[HISS] Ba4AgAs (P2/m): electronic density of states near the Fermi level (within about 0.2 eV) = 0.689 states/eV per atom
[DFT-r2SCAN] RuSb2 (Pnnm), on the lattice of FeSb2 (remark: doubtful: the gap is so narrow that the bands may be crossed or inverted): computed band gap = 0.1 eV; vs measured: unstrained RuSb2 (marcasite, Pnnm): band gap = 0.29 eV (single crystal, electrical resistivity)
[DFT-r2SCAN] Sn3SiO8 (C2) (remark: doubtful): hole effective mass (harmonic mean over directions) = 6.204 mₑ
[SOGGA] HgCa2P2 (I4/mmm), on the lattice of Sr2HgP2: computed lowest direct bandgap = 1.085 eV
[HSEsol] GaCuLaCa (F-43m): electronic density of states near the Fermi level (within about 0.2 eV) = 0.556 states/eV per atom, mean Fermi velocity ⟨vF⟩ = 4.946 10⁵ m/s, Voigt–Reuss–Hill shear modulus = 27.41 GPa, isotropic Young's modulus in the Voigt–Reuss–Hill (VRH) scheme = 69.85 GPa, C11 = 76.20 GPa, C12 = 39.25 GPa
[r2SCAN+SOC] IrB (P63/mmc): electronic density of states near the Fermi level (within about 0.2 eV) = 0.147 states/eV per atom
[DFT-r2SCAN] Al3Te2Se (C2/m) (remark: doubtful: the cell and its end members may not have kept one structure): E_mix (ref. AlTe and AlSe, both Fm-3m) = 14.94 meV/atom
[MACE-MPA-0 (machine-learned potential)] ordered HgS0.6Se0.2Te0.2 (R3m), on the lattice of Cd5S3SeTe: lowest optical phonon frequency at Γ (imaginary shown as negative) = 15.77 1/cm
[DFT-r2SCAN] Au4SiP (R-3m): formation energy from the elements = 0.1 eV/atom
[SevenNet-0 (machine-learned potential)] Co2W (Fd-3m), on the lattice of TaCo2 (remark: without LO-TO splitting): highest Γ-point phonon frequency = 388 1/cm
[DFT-HSE06] LaSrNaBr6 (P3): lowest optical phonon frequency at Γ (imaginary shown as negative) = 52.53 1/cm
[DFT-r2SCAN] RhBa3O6 (C2/m) (remark: not the ground state): mean atomic volume = 17 Å³ per atom
[DFT (LDA)] TiZrHfMg3N6 (C2) (remark: doubtful: it includes the strain energy of another functional's geometry): formation energy from the elements = -1.7 eV/atom
[PET-OMat-S (machine-learned potential)] LuCaTeSe (R3m): mean atomic volume = 27 Å³ per atom
[DFT-HSE06] Zr2As (I4/mmm), at 8 GPa: mean atomic volume = 18 Å³ per atom
[DFT (LDA)] Cd2HgS2Te (Imm2): formation energy from the elements = -0.5 eV/atom
[DFT (LDA)] Ag4ScMg (F-43m) (remark: doubtful: it includes the strain energy of another functional's geometry): formation energy from the elements = -0.1 eV/atom
[DFT-r2SCAN] Hg3SeTe2 (Pmm2): formation energy from the elements = -0.2 eV/atom
[DFT (LDA)] SnIrZrLi (F-43m) (remark: without LO-TO splitting): highest Γ-point phonon frequency = 395 1/cm
[HISS+SOC] SrMg2InSn (I4mm): computed band gap = 0.0 eV
[PBEsol+SOC] V2Ni3 (I4/mmm), on the lattice of V2Pd3: electronic density of states near the Fermi level (within about 0.2 eV) = 1.327 states/eV per atom
[DFT-HSE06] Na2YScSe2S2 (P2/m): formation energy from the elements = -1.9 eV/atom
[HSEsol] Ir7V (Fm-3m): computed band gap = 0.0 eV
[HSE12s] Al3Cu (Pm-3n): computed band gap = 0.0 eV